* Ca₂Ag₆Zn (#164): HSE06 (remark: doubtful: it includes the strain energy of another functional's geometry) formation energy per atom -0.18 eV/atom
* LaAgOSe (#129), neutral native La interstitial, 32-atom cell, from the pure elements: PBEsol (remark: doubtful) ΔEf 3.39 eV
* Sc₂Pd₄Zn₃ (#12): r²SCAN mean interatomic distance between palladium and its 12 nearest neighbouring atoms 2.812 angstrom
* Mg₁₅Si (#187), neutral N in an interstitial position, 48-atom cell, Si-rich: PBEsol ΔEf -1.40 eV
* 2H-WTe2 (P63/mmc), Cl substituting for Te, 1 in 16: HSE06 calculated maximum bandgap in the neighbourhood of the Fermi energy 0.348 eV, calculated energy gap between occupied and unoccupied states 0.000 eV; vs expt.: WTe2 (6-layer polytype, Pmn21): band gap 0.03 eV (film, doped, 2 layers, 10 K, ARPES)
* YScN₂(010) (#12), 9.9 Å film: r²SCAN mean nearest-neighbour (NN) spacing 2.163 angstrom, vertical distance between the film's topmost and bottommost nuclei 8.406 angstrom, shortest interatomic distance d_min 2.092 angstrom
* ScAl2Si (I-4m2), (100) surface, 5.8 Å film: r²SCAN E_vac − EF 3.79 eV
* Sc₄PSe₂S (#10), neutral Se-on-S antisite defect, 32-atom cell, from the pure elements: r²SCAN+SOC (remark: doubtful: it includes the strain energy of another functional's geometry) ΔEf 0.69 eV